Calculated properties

At the PBE level, Cd2 Hg1 S5 Zn2 [#160] (biaxially strained by +2% in the (0001) plane) shows a calculated minimum vertical band gap of 0.646 eV.
At the PBEsol level, LaScIn6 [P4/mmm] (+3.6% biaxial strain in the (001) plane, other dimensions held) (remark: doubtful) shows an electronic DOS in a window of about ±0.2 eV centered on the Fermi energy of 0.522 states/eV per atom and an elastic strain energy of 25.99 meV/atom.
At the LDA level, Mo1 Re1 S2 Te2 [#44] shows a calculated E_g of 0.00 eV.
According to PBE, Co3 Rh1 [#166] has a net magnetization of 1.44 μB/atom.
According to PBE, Hf1 N1 [#194] (input structure in space group P63/mmc) (remark: doubtful) has a mean Fermi velocity ⟨v_F⟩ of 5.077 10⁵ m/s.
According to PBEsol, Hg1 Se1 Te1 Zn1 [#25] (under biaxial strain of +4.5% in the (001) plane, other dimensions fixed) has an elastic strain energy of 33.32 meV/atom and an average of the two in-plane principal stresses (tension taken as positive) of 4.031 GPa.
According to revPBE, Ti [Im-3m] has an atomic volume of 17.7 Å3/atom. As measured, it has a volume of 17.68 Å³/atom (298 K, diffraction).
According to MACE-MPA-0 (machine-learned potential), D022 VAl₃ [#139] has an atomic volume of 14.2 Å3/atom.
According to PET-OMAD-S (machine-learned potential), ordered Ga₁.₅Al₀.₅O₃ [#146] (biaxially strained by -0.8% in the (0001) plane) has an atomic volume of 9.3 Å3/atom.
At the PBE level, HfZrTi2O8 [Pmmm] shows an atomic volume of 11.9 Å3/atom.
According to PBEsol, LuGa3O6 [Cm] (remark: doubtful) has a hole effective mass (harmonic mean over directions) of 0.874 m₀.
At the PET-OMat-S (machine-learned potential) level, Al1 Ga1 O3 [#148] (biaxially strained by +1.5% in the (0001) plane) shows an elastic strain energy of 6.289 meV/atom and an average of the two in-plane principal stresses (tension taken as positive) of 6.963 GPa.
According to PET-OMAD-S (machine-learned potential), ordered Sn₀.₁Ge₀.₁Si₀.₈ [#160] (biaxially strained by +1.5% in the (0001) plane) has an atomic volume of 22.0 Å3/atom.
At the PET-OMAD-S (machine-learned potential) level, an atomically thin sheet of ordered SnS₀.₅Se₀.₅ (with the lattice vectors of Pb₂SSe) shows a lowest zone-center optical phonon frequency (negative if imaginary) of 41.98 cm-1.
At the PBEsol level, ordered InP₀.₅As₀.₅ [#156] (P3m1-ordered, unlike-pair fraction 25%) shows an atomic volume of 26.8 Å3/atom.
At the PET-OMat-S (machine-learned potential) level, Ge1 Pt2 [#62] shows an enthalpy of formation of -0.35 eV atom⁻¹.